Calculated properties

crystal, space group, method, volume [Å³/atom], measured
Ge3LaNb, P63/mmc, DFT-r2SCAN, 20.8, -
C6H8K2O8, P21/c, r2SCAN+rVV10, 9.4, "volume = 9.80 Å³/atom (297 K, diffraction)"
Rb4Mn3SnCl12, Im-3m, r2SCAN+U+rVV10, 27.4, -
Y2Mg3Ag9, C222, DFT-r2SCAN, 19.5, -
ordered YZn2Ga0.5Al1.5, P-4m2, DFT-r2SCAN, 18.2, -
In8La3Ni3, C2/m, DFT-r2SCAN, 22.9, -
Ac2BaTl3, P4/mmm, DFT-r2SCAN, 36.4, -
Ti2MnFe, P4/mmm, DFT-r2SCAN, 13.0, -
MgV2O4, P1, r2SCAN+U, 10.7, MgV2O4 (Fd-3m): volume = 10.66 Å³/atom (diffraction)
Cl12Cu6K, R-3, r2SCAN+U+rVV10, 22.3, -
InNaO6Te2, Pbca, DFT-r2SCAN, 15.1, "volume = 14.96 Å³/atom (298 K, diffraction)"
AmK2O12P4, I-4, DFT-r2SCAN, 14.8, -
BaAg2BiSb, P4/nmm, r2SCAN+rVV10, 27.8, -
MgTe8Zr4, C2/m, r2SCAN+rVV10, 29.4, -
BaO6Te2, Cmcm, DFT-r2SCAN, 14.7, -
antifluorite Rb2Se, Fm-3m, r2SCAN+rVV10, 42.3, volume = 42.97 Å³/atom (diffraction)
Bi2K2Rb2Zn, R-3m, r2SCAN+rVV10, 45.7, -
SbSn3Te4Y8, R-3m, r2SCAN+rVV10, 29.7, -
CeNa2PrS4, P2/m, DFT-r2SCAN, 24.9, -
Nb3Rh4Zn, Pmma, DFT-r2SCAN, 15.1, -
O6TaYb3, C2/m, DFT-r2SCAN, 13.2, -
AuO6Pt2Zn, Cmmm, DFT-r2SCAN, 11.6, -
Br8Cs2Hg2Ni, P-1, r2SCAN+U+rVV10, 33.3, -
C3H5N7O7, Pc, r2SCAN+rVV10, 9.6, "volume = 9.97 Å³/atom (170 K, diffraction)"